Calculated properties

Q: What does DFT-HSE06 give for rhombohedral CaSnO3 [R3c, No. 161]?
A: The mean atomic volume is 12.6 Å3/atom.
As measured, CaSnO3 (Pm-3m) has a volume of 10.97 Å³/atom (diffraction).

Task: estimate the DFT-HSE06 result for monoclinic InGa3P3Sb [Pm, No. 6].
Answer: mean atomic volume 23.7 Å3/atom

Task: estimate the EAM (force field) result for tetragonal WPt8 [I4/mmm, No. 139].
Answer: mean atomic volume 15.3 Å3/atom

Task: estimate the DFT-HSE06 result for tetragonal CdPt5Sb [P4/mmm, No. 123].
Answer: mean atomic volume 17.3 Å3/atom

Task: estimate the DFT-PBEsol result for cubic BeCd3Se4 [P-43m, No. 215].
Answer: mean atomic volume 24.9 Å3/atom

Task: estimate the DFT-PBEsol result for Pb4HgSTe4 [R3m].
Answer: mean atomic volume 40.1 Å3/atom

Task: estimate the DFT-PBEsol result for TiRuPt [P63/mmc].
Answer: mean atomic volume 14.5 Å3/atom

Q: What does DFT-PBEsol give for In6WO12 [R-3]?
A: The mean atomic volume is 12.3 Å3/atom.
Experiment gives In6WO12 (R-3) a volume of 12.19 Å³/atom (diffraction).